TbNiZn in P-62m; r2SCAN; atomic volume 17.6 Å³/atom
CsCl-type RhIn; r2SCAN+rVV10; atomic volume 16.2 Å³/atom; vs expt.: volume 16.32 Å³/atom (diffraction)
CsBi2F7 in P2_1, spin-restricted; r2SCAN; atomic volume 18.6 Å³/atom
LaMgSi in P4/nmm; r2SCAN; atomic volume 24.4 Å³/atom
Ra(OH)2 in C2; r2SCAN+rVV10; atomic volume 14.4 Å³/atom
BaCeN2 in P4/nmm; r2SCAN; atomic volume 20.9 Å³/atom
ThHfSb in I4/mmm; r2SCAN+rVV10; atomic volume 26.4 Å³/atom
Y10Mg11In12O44 in P-1; r2SCAN; atomic volume 13.5 Å³/atom
La2CCl2 in Immm; r2SCAN+rVV10; atomic volume 26.1 Å³/atom
Rb2Pt2Sn in Immm; PBE; atomic volume 29.8 Å³/atom
cubic Laves phase UAl2; r2SCAN; atomic volume 19.7 Å³/atom
RbGeBr3 in Pna2_1; r2SCAN+rVV10; atomic volume 33.9 Å³/atom; vs expt.: volume 34.80 Å³/atom (diffraction)
Ge8Sb2Te11 in P-3m1; r2SCAN+rVV10; atomic volume 27.9 Å³/atom
La3Tl5 in Cmcm; r2SCAN; atomic volume 30.2 Å³/atom
2H delafossite CuAlO2; HSE06; atomic volume 10.0 Å³/atom; vs expt.: volume 9.99 Å³/atom (diffraction)
Li7Al3O8 in P-1; r2SCAN; atomic volume 9.4 Å³/atom
BiCdO2Br in Cmcm; r2SCAN+rVV10; atomic volume 18.9 Å³/atom
fluorite-type MgF2 in Fm-3m; r2SCAN; atomic volume 9.9 Å³/atom; vs expt.: MgF2 (P42/mnm): volume 10.88 Å³/atom (diffraction)
NaBaH3 in R-3c; r2SCAN; atomic volume 15.8 Å³/atom
KBaSrIr in P3m1; r2SCAN; atomic volume 48.1 Å³/atom
B19 Mg0.5Cd0.5; PBE; atomic volume 21.6 Å³/atom; vs expt.: volume 21.31 Å³/atom (diffraction)
BaMgSn in P4/nmm; r2SCAN; atomic volume 33.3 Å³/atom
CsLu2In8 in P4/mmm, spin-restricted; PBE; atomic volume 30.3 Å³/atom
TiNb2SnH2 in Ama2; r2SCAN+rVV10; atomic volume 12.9 Å³/atom